Crystal & Symmetry & Functional & Volume [Å³ per atom] & measured \\
\hline
gallium indium oxide (GaInO3) & R3c, #161 & DFT (PBE) & 11.4 & GaInO3 (P63/mmc): volume = 11.42 Å³/atom (diffraction) \\